Simulation summary

HfZrO4 (P-4m2, no. 115), at 6 gigapascals
functional: GGA-PBE
volume: 11.0 A^3/atom

CuVCl2F (C2/m, no. 12), at 3 gigapascals
functional: r²SCAN
net magnetization: 0.00 Bohr magnetons per atom

TlGaPAs (Pmm2)
functional: GGA-PBE
wavenumber of the lowest-lying optical phonon at the Brillouin zone centre (negative if imaginary): 46.96 cm⁻¹

NbSiC2 (P63mc, no. 186)
functional: GGA-PBE
ρ_calc: 4.837 g cm⁻³
mean nearest-neighbor separation: 1.967 Å
a: 3.224 Å
c-axis lattice parameter: 11.06 Å
average of the 4 shortest interatomic distances from the Nb site: 2.090 Å

Nb2AsP (Imm2, no. 44), under uniaxial strain of +1% in the [001] direction
functional: GGA-PBE
volume: 16.9 A^3/atom

orthorhombic PtSi (Pnma), +1% uniaxial strain along [100]
functional: GGA-PBEsol
volume: 14.9 A^3/atom
experiment: unstrained PtSi (Pnma): volume = 14.79 Å³/atom (diffraction)

niobium monophosphide (I41md, no. 109), at 4 gigapascals
functional: PET-OMAD-S+D3(BJ) (machine-learned potential)
wavenumber of the lowest-lying optical phonon at the Brillouin zone centre (negative if imaginary): 184.6 cm⁻¹

In4PO4I (C2/m, no. 12)
functional: r²SCAN
a: 12.94 Å
b lattice parameter: 3.710 Å
c-axis lattice parameter: 8.257 Å
ρ_calc: 5.978 g cm⁻³
mean nearest-neighbor separation: 2.258 Å
β angle of the conventional unit cell: 107.3 °

Ge3Si3N8 (R-3m), +1% biaxial strain in the (0001) plane
functional: SevenNet-0 (machine-learned potential)
volume: 9.5 A^3/atom

tetrachlorostannane (P2/c, no. 13)
functional: PBE+D3(BJ)
computed band gap: 2.27 eV

HgBe2STe2 (P3m1)
functional: HSE
computed direct gap E_g,dir: 0.533 eV

Pb2MgSe2Te (P-3m1), +0.8% uniaxial strain along [0001]
functional: PET-MAD-S 1.6 (machine-learned potential)
volume: 28.2 A^3/atom

cubic sodium metaniobate
functional: HSE
computed direct gap E_g,dir: 3.530 eV
experiment: NaNbO3 (Pbcm): smallest direct gap = 4.45 eV (295 K, spectroscopic ellipsometry)

PX-phase lead(II) titanate, (001) biaxial strain, ε = +1.5%
functional: GGA-PBE
volume: 15.7 A^3/atom
experiment: unstrained PbTiO3 (I4/m): volume = 14.65 Å³/atom (293 K, diffraction)

In8CuAg3 (C222, no. 21), (001) biaxial strain, ε = -4.5%
functional: r²SCAN+D3(BJ)
remark: doubtful
electronic density of states near the Fermi level (within about 0.4 eV): 0.323 states/eV per atom

GeIn2S2Te2 (R3m, no. 160), at 1.5 gigapascals
functional: r²SCAN
electronic density of states near the Fermi level (within about 0.2 eV): 0.543 states/eV per atom